Simulation summary

Within DFT-PBEsol, high-temperature hexagonal barium monoaluminate (+1.2% uniaxial strain along [0001]) is found to have a mean electron effective mass of 0.43 m_e.
Ge$_6$SnSi$_3$C$_6$ (space group Pm, no. 6) (-1% biaxial strain in the (001) plane) was studied in r2SCAN0, where its calculated band gap equals 1.68 eV.
Y$_4$Si$_2$SeS (space group R3m, no. 160) was studied in DFT-r2SCAN, where its density equals 4.398 g/cm³, its mean distance to the nearest neighbour equals 2.867 Å, its lattice constant a equals 4.027 Å, its lattice constant c equals 84.32 Å and its mean distance from the Si site to its 6 nearest neighbours equals 2.839 Å.
Within DFT-HSE06, CdH$_{12}$TeO$_9$ (space group R3, no. 146) (at 3 GPa) is found to have a calculated band gap of 5.88 eV.
HgSrBaGe (space group F$\bar{4}$3m, no. 216) (on the lattice of BaSrHgSn) was studied in sX-LDA (remark: doubtful: the gap is so narrow that the bands may be crossed or inverted), where its calculated band gap equals 0.09 eV.
SnSi$_7$C$_2$ (space group Cm, no. 8) (+1.6% biaxial strain in the (001) plane, other dimensions held) was studied in DFT-r2SCAN, where its mean distance to the nearest neighbour equals 2.136 Å, its shortest distance from Si to its first shell of neighbours equals 1.918 Å and its longest distance from Si to its first shell of neighbours equals 2.556 Å.
Al$_2$Ir$_3$Mn (space group P$\bar{3}$m1, no. 164) (spins up-down-up-down) was studied in DFT-PBEsol, where its net magnetic moment equals 0.00 μB/atom.
CoMn$_3$ (space group I4/mmm, no. 139) was studied in DFT-r2SCAN (remark: doubtful: it includes the strain energy of another functional's geometry), where its formation energy equals 0.46 eV/atom.
Within vdW-DF2, Sc2CrAu9 (space group P4/mmm) is found to have a net magnetic moment of 0.38 μB/atom.
Within SCAN+rVV10, alpha-quartz SiO2 (space group P3221) is found to have an energy relative to the I41/amd structure of -59.68 meV/atom.
Within SevenNet-l3i5 (machine-learned potential), CrSbF$_6$ (space group R$\bar{3}$, no. 148) is found to have an elastic constant C44 of 27.89 GPa, a Poisson's ratio (Hill average) of 0.052, a longitudinal speed of sound in a polycrystal of 3.131 km/s, a transverse speed of sound in a polycrystal of 2.153 km/s and an elastic Debye temperature of 277.8 K.
Within DFT (LDA), ZnPbSSe (space group P6$_3$mc, no. 186) is found to have a hole mass (harmonic mean over directions) of 0.603 m_e.
Within rVV10, C$_4$H$_{20}$Cl$_6$Ir$_2$O$_6$ (space group P$\bar{1}$, no. 2) (+3% uniaxial strain along [100]) (remark: doubtful) is found to have a hole mass (harmonic mean over directions) of 8.764 m_e.
Within PBEsol+U, Hg$_2$Zn$_2$SSe$_3$ (space group P3m1, no. 156) (+0.8% biaxial strain in the (0001) plane) is found to have an energy relative to the unstrained cell of 0.833 meV/atom and a mean in-plane stress, positive in tension of 0.770 GPa.
Within DFT-PBEsol, TiZrSr$_2$O$_6$ (space group Fm$\bar{3}$m, no. 225) is found to have a formation energy of -3.29 eV/atom.
Experiment gives MgSiO3 (R-3) a volume of 8.75 Å³/atom (diffraction). akimotoite (magnesium metasilicate) was studied in PET-OMAD-S (machine-learned potential), where its volume equals 8.8 Å³/atom.
Within MS-PBEl, AgScO$_2$ (space group P3m1, no. 156) is found to have a formation energy of -2.16 eV/atom.
Within DFT-PBEsol, a sheet of CuCl$_2$ (cupric chloride) is found to have a work function of 6.40 eV.
Within r2SCAN+rVV10, GaAlPt$_2$NiTi (space group Amm2, no. 38) is found to have a density of states within about 0.4 eV of the Fermi level of 0.653 states/eV per atom.
CrP$_2$ (chromium diphosphide) (space group P$\bar{6}$m2, no. 187) was studied in vdW-DF3-opt1, where its volume equals 14.2 Å³/atom.
Within vdW-DF-C09, AuCd4 (space group I4/mmm) is found to have a calculated band gap of 0.00 eV.
Ce2Pd4CuGa3 (space group P-4m2) was studied in DFT-r2SCAN (remark: doubtful), where its volume equals 18.9 Å³/atom.
In experiments on GaP0.6As0.4 (alloy, F-43m), the smallest direct gap is 2.16 eV (polycrystal, 1e+17 carriers per cm³, 300 K, electroreflectance). Within HSE06@PBE, Ga$_5$P$_3$As$_2$ (space group C2, no. 5) (-2% biaxial strain in the (010) plane) is found to have a calculated smallest direct gap of 2.218 eV.
Within LDA+SOC, Pt3In (space group I4/mmm) is found to have a density of states within about 0.2 eV of the Fermi level of 0.780 states/eV per atom and a mean Fermi velocity of 3.128 10⁵ m/s.
Within MACE-MPA-0 (machine-learned potential), NiCo$_2$Nb$_3$Si$_3$ (space group P3m1, no. 156) is found to have a volume of 15.3 Å³/atom.
Within DFT-r2SCAN, ZrCu$_2$Tl$_2$Se$_4$ (space group C2/m, no. 12) is found to have a volume of 23.6 Å³/atom.
Within DFT-r2SCAN, Al$_7$Co$_2$Mn$_2$ (space group C2/m, no. 12) (-2% biaxial strain in the (001) plane) is found to have a longest distance from Al to its first shell of neighbours of 2.823 Å and a strain normal to the (001) plane of 1.148 %.
Within CHGNet 0.3.0 (machine-learned potential), CrSO6 (space group P4/mmm) is found to have an elastic constant C44 of 17.65 GPa and a Poisson's ratio (Hill average) of 0.265.
CdPbSTe (space group R3m, no. 160) (+1.5% biaxial strain in the (0001) plane) was studied in DFT-HSE06, where its calculated smallest direct gap equals 1.110 eV, its energy relative to the unstrained cell equals 3.019 meV/atom and its mean in-plane stress, positive in tension equals 1.244 GPa.
Within MACE-MPA-0 (machine-learned potential), Mg$_4$KAs$_3$ (space group R$\bar{3}$m, no. 166) is found to have a formation energy of -0.63 eV/atom.
Fe$_4$Au$_2$Pd (space group Cmmm, no. 65) was studied in PET-OMat-S (machine-learned potential), where its formation energy equals 0.08 eV/atom.
BaAl2Hf2O8 (space group P-3) was studied in SevenNet-l3i5 (machine-learned potential), where its shear modulus (Hill average) equals 24.58 GPa, its Young's modulus (Hill average) equals 65.22 GPa, its elastic constant C11 equals 108.3 GPa, its elastic constant C12 equals 50.56 GPa, its elastic constant C13 equals 41.83 GPa and its elastic constant C33 equals 85.72 GPa.